Computed values

Formula & Space group & System & measured & Theory & Remark & Average volume per atom [Å^3/atom] \\
\hline
Ta$_{3}$Co & P4/mmm & - & - & EAM (force field) & - & 16.2 \\
Rb$_{4}$AuI$_{3}$ & Cmmm & at 2 GPa & - & CHGNet 0.3.0 (machine-learned potential) & doubtful: it relaxed to a cell whose proportions differ from the given one's by over 8% & 44.4 \\
Ti$_{2}$Mo & Fmmm & - & - & r2SCAN+SOC & - & 16.4 \\
MgZn$_{3}$Se$_{3}$Te & P3m1 & +1% biaxial strain in the (11-20) plane & - & GGA-PBEsol & - & 25.0 \\
LaMo$_{2}$Si$_{2}$C & P4/mmm & - & - & r²SCAN & - & 16.4 \\
Ti$_{2}$GeSi & Pmma & - & - & r²SCAN & - & 17.5 \\
In$_{3}$Ga$_{3}$SSe$_{5}$ & Cm & +1% biaxial strain in the (001) plane & - & rVV10 & - & 28.1 \\
Ru$_{2}$PtNi & Cmmm & - & - & DFT-LDA & - & 12.9 \\
SrSnO$_{3}$ & Cmcm & - & SrSnO3 (Pnma): volume 13.07 Å³/atom (diffraction) & r2SCAN+D3(BJ)-ATM & - & 13.1 \\
merenskyite (PdTe$_{2}$) & - & - & volume 23.90 Å³/atom (113 K, diffraction) & r²SCAN & - & 25.0 \\
V7Al & Cmmm & - & - & r²SCAN & - & 13.5 \\
Ba$_{4}$P$_{2}$O & Cmce & - & - & GGA-PBEsol & - & 30.6 \\
LiTiPdTl & F-43m & - & - & GGA-PBEsol & - & 15.9 \\
Li2MgSiSe3S & P1 & - & - & optB88-vdW & - & 23.4 \\
Cd$_{2}$SnSiP$_{4}$ & I-4 & -2.4% biaxial strain in the (110) plane & - & GGA-PBEsol & - & 22.3 \\
cubic KTaO$_{3}$ & - & started as P4mm & volume 12.69 Å³/atom (298 K, diffraction) & TM & - & 12.8 \\